[hybrid DFT (HSE06)] Na₂ZnGeTe₄ (No. 82): theoretical Eg = 1.9 eV
[M06-2X] BaSrTi₂Sn₄O₁₂ (No. 107), biaxially strained by +1% in the (001) plane: theoretical Eg = 5.3 eV
[CHGNet 0.3.0 (machine-learned potential)] Sb₄SSeTe₄, 2D slab, uniaxial Δa/a0 = +2% at fixed transverse dimensions, with a the shortest lattice vector: E_strain = 0.465 meV per atom, uniaxial membrane stress (negative in compression) = 0.238 N/m
[rev-vdW-DF2] Mn₂Fe₅Co₃ (No. 10) (remark: doubtful): total magnetic moment per atom = 0.6 Bohr magnetons per atom
[DFT-PBEsol] MgHgSi2As4 (Aem2): ΔHf = -0.1 eV atom⁻¹
[PET-OMat-S (machine-learned potential)] Na₂CrO₄ (No. 148), biaxially strained by -1% in the (0001) plane: average volume per atom = 16 A^3/atom; vs observed: unstrained Na2CrO4 (Cmcm): volume 13.84 Å³/atom (diffraction)
[PET-OMat-S (machine-learned potential)] Ni₃Ir₂PtCu₉ (No. 8): GH = 74.51 GPa, modulus of elasticity (Hill average) = 196.2 GPa, Poisson's ratio (Voigt–Reuss–Hill average) = 0.317, longitudinal wave velocity of the polycrystalline aggregate = 4.854 km s⁻¹, shear sound speed (polycrystalline) = 2.515 km s⁻¹, Debye temperature (elastic) = 361.4 K
[mTASK] PbMg2Se2Te (Immm), +0.75% uniaxial strain along [001]: hole effective mass (harmonic mean over directions) = 0.153 m0
[hybrid DFT (HSE06)] AuSbTe₂ (No. 65) (remark: doubtful): mean magnitude of the group velocity on the Fermi surface = 10.54 10⁵ m/s
[PBEsol+DMFT] Ir₂Co₅ (No. 166), biaxially strained by +0.75% in the (0001) plane: theoretical Eg = 0.0 eV
[DFT-PBEsol] HgPb₄Se₄Te (No. 107): D(E) averaged from about 0.2 eV below to about 0.2 eV above EF = 0.097 states/eV per atom
[PBE0] ordered Hf₀.₂₅Ti₀.₇₅O₂ (No. 8), (100)-plane biaxial strain: +2%, cell clamped out of plane: theoretical Eg (direct) = 4.756 eV
[r²SCAN+D3(BJ)] C₈H₁₀N₂O₆ (No. 1), -1.2% [100] uniaxial strain: E_strain = 0.069 meV per atom, uniaxial normal stress (compression negative) = -0.191 GPa
[DFT (r2SCAN)] Tl₃SeO₄F (No. 140), +1.2% [001] uniaxial strain: unit-cell edge length a = 7.511 Å, c = 11.97 Å, theoretical density = 7.621 g/cm3, nearest-neighbor distance averaged over all atoms = 2.162 Å, shortest bond length from O to its first coordination sphere = 1.662 Å, maximum first-shell O–neighbour separation r_max = 1.662 Å
[PET-OMAD-S+D3(BJ) (machine-learned potential)] Al2SeSCl2 (Pm): lowest ω_opt(Γ) (< 0 if imaginary) = 55.16 cm⁻¹
[HSE06+D3(BJ)] C₁₂H₁₂Br₄CuN₂ (No. 2), biaxially strained by -0.8% in the (100) plane (remark: doubtful: a missing or small moment may come from starting with too little spin, or none): theoretical Eg = 0.0 eV
[DFT-PBEsol] Rh3Co4Ru (Cm): D(E) averaged from about 0.2 eV below to about 0.2 eV above EF = 1.471 states/eV per atom, spin polarization P close to the Fermi level = -5.10 %, maximum local spin moment = 1.375 Bohr magnetons
[r²SCAN+rVV10] HfSnPt₂Te₈ (No. 10): average volume per atom = 29 A^3/atom
[DFT (r2SCAN)] Ga₅P₃Se₃ (No. 25): electron effective mass m* = 0.22 m0
[SOGGA11] BaAgSi6 (P4/mmm), on the lattice of BaAgGa6: D(E) averaged from about 0.2 eV below to about 0.2 eV above EF = 0.472 states/eV per atom
[MS1] LaIrSbO₆ (No. 162) (remark: doubtful: it includes the strain energy of another functional's geometry): ΔHf = -1.8 eV atom⁻¹
[DFT-PBEsol] TiPd₃Au₂ (No. 65): Debye temperature (elastic) = 308.5 K
[DFT (LDA)] 2H-WS₂ (No. 194): theoretical Eg = 1.0 eV; vs observed: band gap 1.35 eV (indirect, bulk)
[rigid-ion Morse (force field)] MgSnO3 (R32): average volume per atom = 11 A^3/atom